How well do first-principles methods describe CeH3O3 (P63/m)?

Lattice constant c. Measurements give 3.82 Å (hexagonal) and 3.806 Å (diffraction structure determination). Calculations give 3.757 Å with DFT-PBE.

Lattice constant a. Experiment gives 6.5 Å (hexagonal) and 6.489 Å (diffraction structure determination). Calculations give 6.577 Å with DFT-PBE.